Calculated properties

Within PBEsol+DMFT, a neutral Al vacancy defect (v$_{Al}$) (12-fold site) in CaMn$_4$Al$_8$ intermetallic (Immm) (26-atom host supercell) is found to have a largest screened d-shell local moment in the paramagnetic phase of 2.070 μ_B and a highest instantaneous on-site magnetic moment of the d electrons of 2.707 μ_B.

Within MACE-MPA-0 (machine-learned potential), Li$_8$SrCaBi$_4$ intermetallic (P2/m) is found to have a B$_0$ of 28 GPa.

The (001) face of lithium barium tantalum nitride (Li$_3$Ba$_2$TaN$_4$) (C2/c) (thickness t = 19.2 Å) was studied in GGA-PBEsol, where its surface energy σ equals 0.91 J/m2.

Within DD-RSH-CAM, Mg2LaNbN4 (Pmn21) is found to have a theoretical largest spacing between adjacent energy levels near the Fermi level of 3.988 eV and a theoretical HOMO-LUMO gap of 3.988 eV.

lithium strontium arsenide (LiSrAs) (Pnma) was studied in r2SCAN+rVV10, where its atomic volume equals 22.9 Å3/atom. Measurements on LiSrAs (Pnma) find a volume of 23.13 Å³/atom (295 K, diffraction).

Within PBE0, sellaite (F$_2$Mg) is found to have a shear modulus (VRH average) of 54.09 GPa, a VRH-averaged elastic modulus E of 137.6 GPa, an elastic stiffness coefficient c$_{11}$ of 138.6 GPa, an elastic stiffness coefficient c$_{12}$ of 87.83 GPa, an elastic stiffness coefficient c$_{13}$ of 62.78 GPa and an elastic stiffness coefficient c$_{33}$ of 204.6 GPa. In the lab, F2Mg (P42/mnm) shows a shear modulus of 53.9 GPa, a Young's modulus of 139 GPa, a C11 of 138 GPa (single crystal), a C12 of 89.5 GPa (sellaite, single crystal), a C13 of 62 GPa (single crystal) and a C33 of 204.7 GPa (sellaite, single crystal).

A neutral Ru-on-Al antisite in Ti3Ru4Al (Pmmm) (32-atom cell, from the pure elements) was studied in HSE (remark: doubtful: it includes the strain energy of another functional's geometry), where its E$_f$ equals 2.97 eV.

Within sX-LDA, Cl$_2$CsFHg(010) surface (P2$_1$/m) (thickness t = 6.7 Å) (remark: doubtful: the cells may differ in a second way, such as a distortion that only some of them made, so their differences needn't come from the stated change) is found to have an ionization potential (IP) of 7.29 eV.

Within AM05, Au$_2$Ba$_2$LuScTe$_6$ (C2/m) is found to have a hole effective mass (harmonic mean over directions) of 0.243 m_0.

Within r2SCAN+SOC, neutral Ti on the Pt site (Ti$_{Pt}$) in titanium platinum silicide (Ti$_2$PtSi$_2$) (P4/mbm) (30 atoms per supercell, pure elements as reference) is found to have an E$_f$ of 1.38 eV.

Sc-site Ca (Ca$_{Sc}$) in scandium indium aluminum nitride (Sc$_2$InAlN$_4$) (Cmmm) (1/8 substitution) was studied in r²SCAN, where its ΔE$_{sub}$ equals 3.84 eV.

ordered InSe$_{0.5}$S$_{0.5}$ (P6$_3$mc) was studied in LDA, where its hole effective mass (harmonic mean over directions) equals 0.132 m_0.

Within HSE, ZnCdHg2S3Se (Pm) is found to have a theoretical band gap of 1.04 eV.

Within PET-OMat-S (machine-learned potential), nickel zinc arsenide (Ni$_5$Zn$_2$As) (I4/mmm) is found to have a B$_0$ of 162 GPa.

A neutral native Rh interstitial (Rh$_{i}$) in Ba$_8$RhPtAg$_2$ intermetallic (P2/m) (24 atoms per supercell, pure elements as reference) was studied in MACE-MPA-0 (machine-learned potential), where its E$_f$ equals 0.26 eV.

C substituting for P in Zr4CuP (P4/mcc) (1 in 4) was studied in PET-OMAD-S (machine-learned potential), where its ΔE$_{sub}$ equals 2.81 eV.

Within HSE06+D3(BJ), hafnium zirconium platinum selenide (HfZr$_2$PtSe$_8$) (P2/m) is found to have a theoretical largest spacing between adjacent energy levels near the Fermi level of 1.034 eV and a theoretical HOMO-LUMO gap of 1.034 eV.

Within PET-OMat-S (machine-learned potential), Y3PS2 (P-3m1) is found to have a shear modulus (VRH average) of 47.67 GPa, a VRH-averaged elastic modulus E of 121.1 GPa, an elastic stiffness coefficient c$_{11}$ of 149.7 GPa, an elastic stiffness coefficient c$_{12}$ of 47.35 GPa, an elastic stiffness coefficient c$_{13}$ of 67.35 GPa and an elastic stiffness coefficient c$_{33}$ of 125.7 GPa.

Ti$_2$Co$_3$Ir$_3$ intermetallic (R$\bar{3}$m) was studied in HSE, where its elastic stiffness coefficient c$_{33}$ equals 556.1 GPa, its elastic stiffness coefficient c$_{44}$ equals 139.2 GPa, its ν$_H$ equals 0.255, its longitudinal sound speed in the polycrystalline material equals 6.021 km/s, its polycrystalline shear wave velocity equals 3.452 km/s and its Debye temperature from elastic wave velocities equals 488.1 K.

Within r²SCAN, titanium antimonide (Ti$_{11}$Sb$_5$) (C2) is found to have a length of lattice vector a of 11.79 angstrom, a b lattice parameter of 10.51 angstrom and a unit cell dimension c of 5.332 angstrom.

Within r²SCAN, HfZrNb4Mo2B8 (P2/m) is found to have an atomic volume of 12.4 Å3/atom.

N-site S (S$_{N}$) (site 3 of 3) in CHfN$_2$Ti$_2$ (P$\bar{3}$m1) (1/16 substitution) was studied in r²SCAN (remark: doubtful), where its ΔE$_{sub}$ equals 3.20 eV.

Ni-site Cu (Cu$_{Ni}$) in ScRh$_2$Ni intermetallic (P4/mmm) (1/8 substitution) was studied in HSE, where its ΔE$_{sub}$ equals 0.08 eV.

As$_2$Cs$_2$P (Fmmm) was studied in PET-OMat-S (machine-learned potential), where its shear modulus (VRH average) equals 6.82 GPa, its VRH-averaged elastic modulus E equals 17.36 GPa, its ω$_{max}$(Γ) of the simulation cell equals 376.2 cm^-1, its ν$_H$ equals 0.272, its longitudinal sound speed in the polycrystalline material equals 2.455 km/s and its polycrystalline shear wave velocity equals 1.374 km/s.

Within HSE, the (11$\bar{2}$0) face of hafnium nickel arsenide (HfNi$_2$As$_2$) (P$\bar{3}$m1) (thickness t = 7.9 Å) (remark: doubtful: it includes the strain energy of another functional's geometry) is found to have a surface energy σ of 1.29 J/m2.

Within rev-vdW-DF2, Bi-site Zr (Zr$_{Bi}$) in Bi$_2$GeTe$_4$ (R$\bar{3}$m) (1/8 substitution) (remark: doubtful: it includes the strain energy of another functional's geometry) is found to have a ΔE$_{sub}$ of -1.02 eV.

Within r²SCAN, Ge-site Ga (Ga$_{Ge}$) in barium silver germanide (BaAg$_2$Ge$_2$) (I4/mmm) (Ga doping level: 10%) is found to have a density of states within about 0.4 eV of the Fermi energy of 0.369 states/eV per atom.

Nb12Al13Co (P1) (middle pair) was studied in GGA-PBEsol, where its density of states within about 0.4 eV of the Fermi energy equals 0.575 states/eV per atom.

A neutral Ta vacancy defect (v$_{Ta}$) in TaW$_6$Al intermetallic (P4/mmm) (32-atom host supercell) was studied in HSE12s, where its density of states within about 0.4 eV of the Fermi energy equals 0.587 states/eV per atom.

The (010) face of sodium oxide (NaO) (Immm) (thickness t = 4.8 Å) was studied in r²SCAN, where its surface energy σ equals 0.52 J/m2.

A neutral O interstitial in monazite-type CaSO4 (P21/c) (24-atom cell, from the pure elements) was studied in GGA-PBEsol, where its E$_f$ equals 2.53 eV.

Within HSE, AsTe$_2$ (P$\bar{3}$m1) is found to have a theoretical band gap of 0.00 eV.